First-principles data

* AlBa2Mg3 (R-3m), neutral native Mg interstitial (Mg_{i}), 24-atom cell: r2SCAN D(E) averaged from about 0.4 eV below to about 0.4 eV above EF 0.663 states/eV per atom
* CdGa6In2Sr3Zn3 (C2): r2SCAN mean bond length at the In site for 4-fold coordination 2.724 angstrom, mean bond length at the Cd site for 4-fold coordination 2.705 angstrom
* Ba2SrCa (F-43m), (110) surface, 9.9 Å film: r2SCAN surface energy γ 0.38 J/m2
* BaI2O6 (C2/c), (110)-oriented surface, 12.3 Å film: r²SCAN+D3(BJ)-ATM calculated VBM–CBM gap 4.17 eV
* Mo3NbS4Se4 (Pmm2), neutral Se antisite on the Mo site (Se_{Mo}) (site 1 of 3), 24-atom cell: HSE12s D(E) averaged from about 0.4 eV below to about 0.4 eV above EF 0.356 states/eV per atom
* hexagonal BaBr2 (P-62m), (10-10) surface, 14.6 Å film: vdW-DF-cx calculated lowest direct bandgap 4.268 eV
* 1T-NbTe2 (P-3m1): OFR2 D(E) averaged from about 0.4 eV below to about 0.4 eV above EF 0.607 states/eV per atom
* Cd3ZnS3Se (Amm2): HSE06 lattice constant a 4.116 angstrom, lattice constant b 8.260 angstrom, c lattice constant 11.69 angstrom
* O4SiSn (Cc): LDA calculated VBM–CBM gap 2.92 eV
* orthorhombic Cu2GeSe3, Br on the Se site (Br_{Se}) (next to 2 Cu and 2 Ge), 1 in 15: PET-OMat-S (machine-learned potential) substitution energy 0.37 eV
* CoCuNi6 (P4/mmm), Zn on the Ni site (Zn_{Ni}) (next to 4 Co and 8 Ni), 1 in 24: N12 (remark: doubtful: it includes the strain energy of another functional's geometry) substitution energy -0.39 eV
* BC8 Si, Rh substitutional (Rh_{Si}), 1 in 64: r2SCAN (remark: doubtful) substitution energy -0.37 eV
* Ru2IrRhCo5Pt (Cm): MACE-MPA-0 (machine-learned potential) formation energy from the elements 0.09 eV per atom
* Mo2Ta3 (I4/mmm), neutral interstitial H atom (H_{i}), 25-atom cell, Mo-rich: OFR2 (remark: doubtful: it includes the strain energy of another functional's geometry) energy of formation -0.35 eV
* BaC2Mn2 (I4/mmm): PBEsol net magnetization 0.38 μB/atom
* D023 Al3Zr, (100)-oriented surface, 6.0 Å film: LDA electron work function 4.47 eV; vs measured: Al3Zr (phase not stated): work function = 3.31 eV (1400 K, approximate)
* AlCuSSe (Cc), (010)-oriented surface, 15.3 Å film: PBEsol surface energy γ 0.53 J/m2
* CoLa2O6Pt (P2_1/c), neutral interstitial H atom (H_{i}), 40-atom cell: r²SCANh calculated largest energy gap near the Fermi level 0.868 eV, calculated energy gap between occupied and unoccupied states 0.868 eV, net spin magnetisation per cell 11 μB, largest local magnetic moment (spin contribution) 2.616 μB
* Ge3LaPt (P2/m): HSE06 (remark: doubtful: it includes the strain energy of another functional's geometry) formation energy from the elements -0.81 eV per atom
* Pb8S5Se3 (P2/m), Te substituting for Se (site 1 of 2), 1 in 6: SCAN+rVV10 (remark: doubtful: it includes the strain energy of another functional's geometry) substitution energy 0.63 eV
* hexagonal O3W (P6/mmm), Ti on the W site (Ti_{W}), 11.1% Ti: DD-r²SCANH calculated largest energy gap near the Fermi level 1.155 eV, calculated energy gap between occupied and unoccupied states 0.244 eV, net spin magnetisation per cell 2 μB, largest local magnetic moment (spin contribution) 0.440 μB; vs measured: O3W (hexagonal, P6/mmm): band gap = 2.74 eV (nanostructure, UV-vis diffuse reflectance)
* Ca5S6Sr (C2/m), (010)-oriented surface, 6.0 Å film: PBEsol electron affinity χ 2.73 eV
* LuO8ScV2 (I-4): HSE06 average volume per atom 10.9 Å3/atom
* CaIn2O6Ti (R3): r2SCAN calculated largest energy gap near the Fermi level 3.363 eV, calculated energy gap between occupied and unoccupied states 3.363 eV
* CNbSnTi (P-3m1), neutral Ti antisite on the Nb site (Ti_{Nb}), 32-atom cell: OFR2 D(E) averaged from about 0.4 eV below to about 0.4 eV above EF 0.511 states/eV per atom
* Cu4LaPt (P-6m2), Ag on the Pt site (Ag_{Pt}), 1 in 6: LDA (remark: doubtful: it includes the strain energy of another functional's geometry) substitution energy 1.50 eV
* Al2GaN4Sc (Cmmm), Ge on the Ga site (Ge_{Ga}), 1 in 4: r2SCAN (remark: doubtful) net spin magnetisation per cell 0.067 μB, largest local magnetic moment (spin contribution) 0.044 μB
* CuMnSeTe (Cm), neutral Mn-site vacancy (V_{Mn}), 32-atom cell, from the pure elements: PET-OMat-S (machine-learned potential) energy of formation 1.21 eV
* Ni4O8Sr (R-3m): WC D(E) averaged from about 0.4 eV below to about 0.4 eV above EF 0.641 states/eV per atom, near-EF spin polarization 41.21 %, largest local magnetic moment (spin contribution) 1.080 μB
* Ca2GeSiZn2 (P-6m2), neutral Zn-site vacancy (V_{Zn}) (next to 3 Si), 24-atom cell, from the pure elements: r2SCAN energy of formation 1.69 eV
* GeSi2Sn (I2_12_12_1), neutral Ge antisite on the Si site (Ge_{Si}) (next to 2 Ge and 2 Si), 32-atom cell, from the pure elements: PBEsol energy of formation -0.04 eV
* MgSSe3Te2Zn5 (Pm): HSE06 mass density 4.858 g cm⁻³, ⟨dNN⟩ 2.477 angstrom, lattice constant a 7.161 angstrom, lattice constant b 4.130 angstrom, c lattice constant 10.12 angstrom, ∠(a, c) of the conventional cell 90.19 deg